r2SCAN+SOC gives hafnium lead carbide MAX phase a cell volume per atom of 17.8 Å³ per atom.
HSEsol gives Sn8PbGe in #83 (remark: doubtful: the cell and its end members may not have kept one structure) an enthalpy of mixing ΔH_mix from the I4/m end members Sn4Pb and Sn4Ge of 8.028 meV atom⁻¹.
DFT (PBEsol) predicts that 4H-zinc monosulfide in #186 ([11-20] axis strained uniaxially by -1%) (remark: without LO-TO splitting) has a maximum zone-center phonon frequency (no LO-TO splitting) of 339 cm^-1. Experimentally, unstrained ZnS (F-43m) has a highest zone-centre phonon of 278 cm⁻¹ (at 16 K, by Raman scattering).
DFT (PBEsol) predicts that ZrTiV2Si2 in P4mm (remark: without LO-TO splitting) has a maximum zone-center phonon frequency (no LO-TO splitting) of 408 cm^-1.
DFT (PBEsol) predicts that C15 TiCo2 (remark: without LO-TO splitting) has a maximum zone-center phonon frequency (no LO-TO splitting) of 393 cm^-1.
HSE06+D3(BJ) gives zinc aluminum sulfide (ZnAl2S4) in #166 a cell volume per atom of 19.4 Å³ per atom. In experiments on ZnAl2S4 (Fd-3m), the volume is 17.88 Å³/atom (diffraction).
DFT (PBEsol) predicts that V3Ni2 in I4/mmm (+1% uniaxial strain along [001]) (remark: without LO-TO splitting) has a maximum zone-center phonon frequency (no LO-TO splitting) of 306 cm^-1.
DFT (PBEsol) predicts that RuSbAs in #14 (remark: without LO-TO splitting) has a maximum zone-center phonon frequency (no LO-TO splitting) of 293 cm^-1.
rVV10 predicts that HfPt2Se5Te in #156 has a C33 of 34.58 GPa, a C44 of 16.48 GPa and a Voigt-Reuss-Hill Poisson ratio ν_VRH of 0.257.
rSCAN gives Rb2AuCl in #225 a cell volume per atom of 32.9 Å³ per atom.
HSE12 gives V2Al3 in #12 a cell volume per atom of 14.2 Å³ per atom.
BEEF-vdW gives HfPt2Ag in #139 a basal-plane resistivity scaling figure of merit (ρ0λ) of 19.67 10⁻¹⁶ Ω m² and a ρ0 × λ (∥ c) of 9.800 10⁻¹⁶ Ω m².
DFT (r2SCAN) predicts that PdCd in #221 has a density of 10.71 g/cm³, an average nearest-neighbor distance of 2.804 Å, a lattice parameter a of 3.237 Å and an average distance from the Cd site to its 8 nearest neighbors of 2.804 Å.
MS0 predicts that SnPb3SSe3 in R3m has an E_f of -0.46 eV atom⁻¹.
DFT (r2SCAN) predicts that Ca2CdPd2 in #12 has a cell volume per atom of 22.6 Å³ per atom.
Stillinger-Weber (force field) gives ZnHg2TeSSe in P21 a lowest q = 0 optical phonon frequency ν_opt (minus sign if imaginary) of 47.39 cm^-1.
DFT (PBEsol) predicts that RuNi in #129 has a cell volume per atom of 12.0 Å³ per atom.
DFT (r2SCAN) predicts that Ir4Cu3 in #146 has a density of 17.20 g/cm³, an average nearest-neighbor distance of 2.616 Å, a lattice parameter a of 6.999 Å, a c-axis lattice parameter of 6.548 Å and an average distance from the Ir site to its 12 nearest neighbors of 2.656 Å.
DFT (r2SCAN) predicts that K2TeO4 in I-42m has a lowest q = 0 optical phonon frequency ν_opt (minus sign if imaginary) of 65.63 cm^-1, a ⟨ε∞⟩ of 2.026, a n∞ (orientational average) of 1.423 and a refractive index difference ne − no of -0.004.
DFT (PBEsol) gives Ca3SeSiC2 in #65 a cell volume per atom of 24.6 Å³ per atom.
PET-OMAD-S (machine-learned potential) predicts that SrSn2Te3 in P-3m1 (remark: without LO-TO splitting) has a maximum zone-center phonon frequency (no LO-TO splitting) of 136 cm^-1.
PET-OMat-S (machine-learned potential) predicts that K2RbPS4 in #121 has a lowest q = 0 optical phonon frequency ν_opt (minus sign if imaginary) of 44.05 cm^-1.
DFT (PBEsol) gives V3Fe in #223 a cell volume per atom of 12.1 Å³ per atom.
MACE-MPA-0 (machine-learned potential) predicts that Zn2PCl2 in #12 has an E_f of -0.75 eV atom⁻¹.
DFT (r2SCAN) gives TiIn in #123 an electron-phonon resistivity at 300 K of 16.1 μΩ-cm.
DFT (r2SCAN) predicts that Co2NiRu5 in #139 has a magnetization M of 0.44 μB/atom.
DFT (r2SCAN) predicts that InGaAl2P4 in #8 (biaxially strained by -3% in the (001) plane) has a lattice parameter a of 12.70 Å, a lattice parameter b of 3.821 Å, a c-axis lattice parameter of 6.969 Å, a density of 3.600 g/cm³, an average nearest-neighbor distance of 2.351 Å and a minimum distance from In to its nearest neighbors of 2.485 Å.
DFT (r2SCAN) predicts that Hf2RuRh in Fm-3m has a density of 13.67 g/cm³, an average nearest-neighbor distance of 2.807 Å, a lattice parameter a of 6.483 Å and an average distance from the Rh site to its 8 nearest neighbors of 2.807 Å.
MACE-MPA-0 (machine-learned potential) gives Al2Tl2SSe3 in #156 an E_f of -0.70 eV atom⁻¹.
DFT (r2SCAN) gives Li2CsCl3 in #71 a theoretical smallest valence-to-conduction band gap at the same k-point of 6.182 eV.
HSE12s gives Si5CGe4 in #119 (under 12 GPa) a cell volume per atom of 16.9 Å³ per atom.
hybrid DFT (HSE06) predicts that LiGaSeS in #24 has a cell volume per atom of 21.6 Å³ per atom.